First-principles data

[GGA-PBE] O4 W1 Zr1 (space group P2/c, #13): computed energy band gap = 0.00 eV
[r2SCAN meta-GGA] HfZr2TiSi4 (space group Pm), -1% biaxial strain in the (001) plane: cell parameter a = 6.793 Å, lattice constant b = 3.709 Å, c = 10.49 Å, volumetric mass density = 6.545 g/cm3, average nearest-neighbour interatomic distance = 2.543 Å, minimum first-shell distance around Zr = 2.669 Å
[GGA-PBE] P3 Sn1 (space group R3̄m, #166), +3% uniaxial strain along [0001] (remark: without LO-TO splitting): maximum zone-center phonon frequency (no LO-TO splitting) = 397 cm-1
[PBE+D3] Pb1 Te2 Zn1 (space group P3m1, #156): effective mass of electrons = 0.63 m₀
[r2SCAN meta-GGA] Mo2 Nb1 Ni1 (space group Fm3̄m, #225) (remark: without LO-TO splitting): maximum zone-center phonon frequency (no LO-TO splitting) = 232 cm-1
[GGA-PBE] Hf2 N4 Nb1 Ti1 (space group P2/m, #10): density of states within about 0.4 eV of the Fermi energy = 0.376 states/eV per atom
[SCAN] C1 Ge2 Pb1 Si2 (space group Imm2, #44): density of states within about 0.2 eV of the Fermi energy = 0.020 states/eV per atom
[PET-OMat-S (machine-learned potential)] Mn1 O6 Pb2 Ti1 (space group P4/mmm, #123): elastic modulus C44 = 94.33 GPa
[vdW-DF2] ordered LiCl₀.₇₅Br₀.₂₅ (space group Cmmm, #65), -1% uniaxial strain along [100]: E_strained − E_unstrained = 0.306 meV atom⁻¹, uniaxial tensile stress (negative in compression) = -0.534 GPa
[GGA-PBEsol] C2 O6 Ti1 (space group C2, #5) (remark: doubtful): hole conductivity effective mass (directional harmonic mean) = 2.450 m₀
[optB88-vdW] S1 Se1 Zr1, isolated sheet, +3% biaxial strain in its plane: effective mass of electrons = 0.56 m₀
[LAK] Si (space group Pm-3m), at 10 GPa: density of states within about 0.2 eV of the Fermi energy = 0.359 states/eV per atom, ⟨v_F⟩ = 13.82 10⁵ m/s
[PET-OMAD-S (machine-learned potential)] ordered Sn₀.₂Si₀.₃Ge₀.₅ (space group Imm2, #44), +2% biaxial strain in the (001) plane: cell volume per atom = 24.3 A^3/atom
[GGA-PBEsol] CoNi3Si4 (space group Pm), +3% biaxial strain in the (010) plane: density of states within about 0.2 eV of the Fermi energy = 0.309 states/eV per atom, E_strained − E_unstrained = 5.858 meV atom⁻¹, average in-plane normal stress (+ tensile, − compressive) = 3.306 GPa
[SevenNet-0 (machine-learned potential)] O4 Ti1 V1 (space group I4̄m2, #119) (remark: without LO-TO splitting): maximum zone-center phonon frequency (no LO-TO splitting) = 482 cm-1
[MACE-MPA-0 (machine-learned potential)] ordered Na₀.₅Li₀.₅Te (space group P6₃/mmc, #194), +1.5% biaxial strain in the (0001) plane: E_strained − E_unstrained = 2.272 meV atom⁻¹, average in-plane normal stress (+ tensile, − compressive) = 0.830 GPa
[GFN1-xTB (tight binding)] Ge1 N4 Si2 (space group Pm, #6), +3% uniaxial strain along [100]: hole conductivity effective mass (directional harmonic mean) = 1.968 m₀, E_strained − E_unstrained = 5.307 meV atom⁻¹, uniaxial tensile stress (negative in compression) = 4.990 GPa
[HSE06@PBE] Ge1 N2 O1 Si1 (space group Cm, #8), -1% biaxial strain in the (001) plane: computed direct band gap = 5.284 eV
[SevenNet-0 (machine-learned potential)] C1 O1 V2 (space group P6̄m2, #187): cell volume per atom = 10.8 A^3/atom
[MACE-MPA-0 (machine-learned potential)] Co1 Cu1 Sn8 (space group C222, #21): ΔE_f = -0.02 eV per atom
[GGA-PBEsol] Mg6 S7 Zn1 (space group R3̄m, #166), +2% uniaxial strain along [0001]: mean ε_trans = -0.427 %
[GGA-PBE] Ag3 Al3 Ni2 (space group P4mm, #99) (remark: doubtful: it includes the strain energy of another functional's geometry): ΔE_f = -0.08 eV per atom
[GGA-PBEsol] Pb4SnSe5 (space group I4/mmm), +2.4% biaxial strain in the (001) plane: E_strained − E_unstrained = 13.45 meV atom⁻¹, average in-plane normal stress (+ tensile, − compressive) = 3.038 GPa
[SevenNet-l3i5 (machine-learned potential)] Cr1 N2 Ti1 (space group P6̄m2, #187): minimum optical phonon frequency ω_min at the Γ point (imaginary modes negative) = 69.77 cm-1
[PBE+D3(BJ)] Se2 V1 (space group P3̄m1, #164) (remark: not the ground state; doubtful): magnetic moment per atom = 0.17 μB/atom
[GGA-PBEsol] Ga1 In2 Sc1 Te6 (space group P6̄m2, #187): cell volume per atom = 32.2 A^3/atom
[GGA-PBE] BiSeBr (space group Pnma), on the lattice of BiSeI: hole conductivity effective mass (directional harmonic mean) = 1.228 m₀
[HSE06@PBE] Ag1 Cl6 Cs2 Y1 (space group Fm3̄m, #225), +1% biaxial strain in the (001) plane: computed direct band gap = 5.897 eV
[r2SCAN meta-GGA] ordered Mg₀.₇₅Cd₀.₂₅Ge₀.₅Si₀.₅N₂ (space group P1, #1): volumetric mass density = 4.498 g/cm3, average nearest-neighbour interatomic distance = 1.861 Å, cell parameter a = 5.147 Å, lattice constant b = 5.428 Å, c = 6.592 Å, average nearest-neighbor distance at the 4-coordinate Cd site = 2.227 Å
[PW91] In1 Li2 Tm1 (space group Fm3̄m, #225): magnetic moment per atom = 0.37 μB/atom
[GGA-PBE] tetragonal NaNbO₃ (space group P4/mbm, #127) (remark: doubtful): hole conductivity effective mass (directional harmonic mean) = 1.700 m₀
[PET-OMat-S (machine-learned potential)] rutile-type CoF₂: cell volume per atom = 12.1 A^3/atom; vs expt.: volume = 11.68 Å³/atom (diffraction)